PdIn2 (Fm-3m)
functional: r2SCAN meta-GGA
volume per atom: 22 Å³ per atom

InGa3AsBi3 (Amm2), +1% biaxial strain in the (001) plane
functional: MACE-MPA-0+D3(BJ) (machine-learned potential)
volume per atom: 31 Å³ per atom

Y4O (Pm-3m)
functional: OFR2
volume per atom: 24 Å³ per atom

Cl5 Co1 F1 Sn1 (P1), pressure: 2 GPa
functional: r2SCAN+rVV10
total magnetic moment per atom: 0.4 Bohr magnetons per atom

Al2 As5 Ga1 In2 (R3m)
functional: HSE06 hybrid DFT
calculated E_gap: 1.0 eV

lead(II) oxide (PbO) (Pnma), pressure: 2 GPa
functional: r2SCAN+rVV10
remark: doubtful
longest O–neighbour distance in the first coordination sphere: 2.394 Å

Ca2 N4 Sn1 Zr1 (P2/m), pressure: 6 GPa
functional: HSE06 hybrid DFT
longest Ca–neighbour distance in the first coordination sphere: 2.461 Å
ΔV/V0: -3.306 %

Cs2Ag2SeTe (P-6m2), on the lattice of Rb2Ag2SeTe
functional: HSE06 hybrid DFT
calculated direct band gap: 1.085 eV

Ag2 Ba1 S1 Si1 Te3 (Cm)
functional: WC
calculated E_gap: 0.6 eV

Pb2CdSnTe4 (P2/m)
functional: SevenNet-0 (machine-learned potential)
volume per atom: 33 Å³ per atom

HfNb2Mo3 (Cmmm), on the lattice of TiNb2Mo3
functional: r2SCAN meta-GGA
lowest optical-branch frequency at the BZ center (negative for an imaginary mode): 118.4 cm-1

Ca1 La1 Ni1 Rh1 (Amm2)
functional: DFT (PBEsol)
volume per atom: 22 Å³ per atom

potassium hydrosulfide (KHS) (P21/m), biaxial ε∥ = +2.4%, (001) plane
functional: DFT (PBEsol)
volume per atom: 23 Å³ per atom

Ba1 Cd1 O1 Se1 (P63mc), biaxial ε∥ = +1.5%, (0001) plane
functional: DFT (PBEsol)
volume per atom: 25 Å³ per atom

Lu3TaO7 (C2221)
functional: r2SCAN meta-GGA
lowest optical-branch frequency at the BZ center (negative for an imaginary mode): 65.81 cm-1
average ε∞: 4.285
mean long-wavelength refractive index: 2.070

Ag7 Ir1 (Fm-3m), ε_biax = +3% in the (001) plane, all other strains zero
functional: DFT (PBEsol)
lowest optical-branch frequency at the BZ center (negative for an imaginary mode): 66.81 cm-1

Cs1 Ge1 Sb1 (P3m1)
functional: WC
remark: without LO-TO splitting
highest phonon wavenumber at q = 0 (without LO–TO splitting): 202 cm-1

tin selenide (SnSe) (P3m1), biaxial ε∥ = -1.2%, (0001) plane
functional: DFT-LDA
remark: doubtful: it relaxed to a cell whose proportions differ from the given one's by over 8%
volume per atom: 28 Å³ per atom
lab value: unstrained SnSe (Fm-3m): volume = 27.27 Å³/atom (diffraction)

Ag2 Se2 Sr1 (P-3m1)
functional: DFT (PBEsol)
single-crystal elastic constant C13: 39.33 GPa
single-crystal elastic constant C33: 85.90 GPa
single-crystal elastic constant C44: 10.42 GPa
VRH Poisson's ratio: 0.362
longitudinal acoustic velocity (polycrystalline average): 3.515 km/s
transverse sound velocity vt of the polycrystalline aggregate: 1.634 km/s

Cu1 O1 S1 Y1 (P4/nmm), pressure: 5 GPa
functional: HSE06 hybrid DFT
calculated direct band gap: 2.923 eV

Mg3Ge2CN6 (C2/m)
functional: DFT-LDA
remark: doubtful: it includes the strain energy of another functional's geometry
ΔHf: -0.4 eV atom⁻¹

zinc-blende SiGe (F-43m)
functional: PET-OMAD-S (machine-learned potential)
average lattice thermal conductivity at 300 K: 103.6 W/m-K
κl,avg (300 K, no isotope scattering): 140.2 W/m-K

Sr2ZnO2Br2 (C2/m), -1% biaxial strain in the (100) plane
functional: DFT-LDA
volume per atom: 20 Å³ per atom

Cs1 P1 S1 Se2 (Immm), uniaxial [100] strain of -1.6%
functional: DFT (PBEsol)
volume per atom: 31 Å³ per atom

As2 Mg2 Na1 Rb1 (P4mm), in the KNaMg2As2 lattice
functional: DFT (PBEsol)
remark: doubtful
total (electronic + ionic) dielectric constant: 15

InBNAs (R3m)
functional: WC
volume per atom: 15 Å³ per atom

Ag1 Hg2 In1 S3 Se1 (Cm)
functional: r2SCAN meta-GGA
volume per atom: 26 Å³ per atom

ScV2B6 (P6/mmm)
functional: DFT-LDA
electronic density of states near the Fermi level (within about 0.2 eV): 0.310 states/eV per atom

Al2 As3 In2 P1 (C2/m), biaxial ε∥ = +3.6%, (001) plane
functional: CHGNet 0.3.0 (machine-learned potential)
volume per atom: 22 Å³ per atom

Ac1 Cs1 S1 Se1 (R3m)
functional: HSE06 hybrid DFT
calculated E_gap: 3.6 eV

Ga2 Li2 S3 Se1 (R3m)
functional: rVV10
electronic density of states near the Fermi level (within about 0.2 eV): 0.682 states/eV per atom

Au3 Ca1 Si6 Sr2 (C2/m), in the Sr2CaPd3Si6 lattice
functional: optB86b-vdW
electronic density of states near the Fermi level (within about 0.4 eV): 0.273 states/eV per atom